Computed values

Mn3IrN in Pm-3m, -0.5% biaxial strain in the (001) plane
functional: LAK
remark: doubtful
density of states within about 0.2 eV of the Fermi level: 1.245 states/eV per atom

GeSb2SeTe3 in R3m, no. 160, -1.5% biaxial strain in the (0001) plane, other dimensions held
functional: LDA
remark: doubtful: the k-points may have missed a band edge, or a crossing of bands
theoretical band gap: 0.15 eV

MnFeCo6 in Fm-3m
functional: SevenNet-l3i5 (machine-learned potential)
shear modulus (Hill average): 72.75 GPa
Young's modulus (Hill average): 186.2 GPa
elastic constant C11: 174.3 GPa
elastic constant C12: 124.5 GPa
elastic constant C44: 143.6 GPa
Poisson's ratio (Hill average): 0.280

In2AsSb in Pmm2
functional: LDA+SOC
remark: doubtful
mean Fermi velocity: 10.11 10⁵ m/s

V3Ge in Pm-3m, no. 221
functional: PBEsol
density of states within about 0.2 eV of the Fermi level: 1.193 states/eV per atom

Ni2BaPAs in P4mm, no. 99, spins alternating (110) planes
functional: TPSS
remark: doubtful
density of states within about 0.4 eV of the Fermi level: 0.681 states/eV per atom

PbSiP2 in R3m, no. 160, at 2 GPa
functional: rVV10
volume: 25.3 Å³ per atom

Pb3Se2Te in P-3m1, +0.75% biaxial strain in the (0001) plane
functional: MACE-MPA-0 (machine-learned potential)
remark: without LO-TO splitting
top optical phonon: 165 cm⁻¹

SnSrS3 in Amm2, no. 38, at 4.5 GPa
functional: PBE
volume: 23.7 Å³ per atom

Ba4P2FCl in C2/m, no. 12, +0.5% biaxial strain in the (010) plane
functional: PET-MAD-S 1.6 (machine-learned potential)
energy relative to the unstrained cell: 0.282 meV/atom
mean in-plane stress, positive in tension: 0.268 GPa

SnGe7 in R3m, no. 160, +3% biaxial strain in the (0001) plane, other dimensions held
functional: MACE-MPA-0 (machine-learned potential)
energy relative to the unstrained cell: 19.93 meV/atom
mean in-plane stress, positive in tension: 3.885 GPa

Pt4GeSi3 in R3m
functional: PW91
remark: doubtful: it includes the strain energy of another functional's geometry
energy of formation: -0.44 eV per atom

wurtzite SiC, started as wurtzite
functional: LAK
theoretical band gap: 3.18 eV
measured: band gap = 3.3 eV (2H, indirect)

TiNa4P2O9 in Cmme, no. 67, -1% uniaxial strain along [001]
functional: PBEsol
lowest optical phonon at the zone centre (negative if imaginary): -109.2 cm⁻¹

ZrTiSi2 in P21/m, +0.8% biaxial strain in the (001) plane
functional: MACE-MPA-0 (machine-learned potential)
volume: 16.5 Å³ per atom

RhZnP2 in R3m, no. 160
functional: PET-OMat-S (machine-learned potential)
shear modulus (Hill average): 5.16 GPa
Young's modulus (Hill average): 15.19 GPa
elastic constant C11: 120.5 GPa
elastic constant C12: 112.4 GPa
elastic constant C13: 63.06 GPa
elastic constant C33: 101.6 GPa

GeSc2Se2Te2 in R3m, no. 160
functional: rev-vdW-DF2
volume: 27.1 Å³ per atom

RuCo2Ni2Si10 in I4mm, -0.75% biaxial strain in the (001) plane
functional: PBEsol
density of states within about 0.4 eV of the Fermi level: 0.286 states/eV per atom
energy relative to the unstrained cell: 0.814 meV/atom
mean in-plane stress, positive in tension: -1.358 GPa

Fe7Ni in Im-3m, +1.6% biaxial strain in the (111) plane
functional: CHGNet 0.3.0 (machine-learned potential)
volume: 11.9 Å³ per atom

TiBaO3 in Pm-3m, no. 221, on the lattice of PbTiO3
functional: PET-OMat-S (machine-learned potential)
remark: without LO-TO splitting
top optical phonon: 482 cm⁻¹
measured: unstrained TiBaO3 (P4mm): highest zone-centre phonon = 515 cm⁻¹ (single crystal, Raman)

TaNbC2 in Imm2
functional: SevenNet-0 (machine-learned potential)
energy of formation: -0.21 eV per atom

Cd3ZnS3Se in Pm, +2.25% uniaxial strain along [010], other dimensions held
functional: HSE06
theoretical smallest direct gap: 2.175 eV

olivine FeLiAsO4
functional: PBEsol
energy of formation: -1.39 eV per atom

ZrSi3C4 in P3m1, no. 156
functional: PBE
hole mass (harmonic mean over directions): 2.132 m_e

PtSe2, isolated sheet, +0.75% biaxial strain in its plane
functional: PBEsol
mean distance to the nearest neighbour: 2.503 Å
height between the outermost atoms: 2.562 Å
shortest distance from Pt to its first shell of neighbours: 2.503 Å
longest distance from Pt to its first shell of neighbours: 2.503 Å

Mg3Se2Te in P3m1, +0.75% biaxial strain in the (0001) plane
functional: WC
theoretical smallest direct gap: 1.741 eV

Sn8AuSb in C222, no. 21
functional: PBEsol
remark: doubtful: it includes the strain energy of another functional's geometry
energy of formation: -0.02 eV per atom

Fe13Si3 in Pm-3m, no. 221
functional: SevenNet-0 (machine-learned potential)
shear modulus (Hill average): 53.58 GPa
Young's modulus (Hill average): 145.8 GPa
elastic constant C11: 197.6 GPa
elastic constant C12: 162.1 GPa
elastic constant C44: 107.5 GPa
Poisson's ratio (Hill average): 0.360

Ti3ZrHf2H6 in Pm, no. 6, -1.2% uniaxial strain along [001]
functional: PBE
longest distance from H to its first shell of neighbours: 2.426 Å
mean transverse strain: 0.344 %

MoP in P63/mmc, no. 194
functional: PBE
density of states within about 0.2 eV of the Fermi level: 0.445 states/eV per atom
mean Fermi velocity: 5.805 10⁵ m/s

ZrS2, isolated sheet, -1% biaxial strain in its plane
functional: PBE0@PBE
theoretical smallest direct gap: 3.496 eV

Sc2InN3 in I4/mmm
functional: LDA
remark: without LO-TO splitting
top optical phonon: 589 cm⁻¹